DD-RSH-CAM with spin-orbit coupling predicts that chalcopyrite cadmium silicon arsenide in I-42d has a computed energy band gap of 1.66 eV. Measurements on it find a band gap of 1.6 eV. r2SCAN+U gives MnF3 in C2/c an atomic volume of 12.7 Å³ per atom. When it is measured, the volume is 12.55 Å³/atom (diffraction).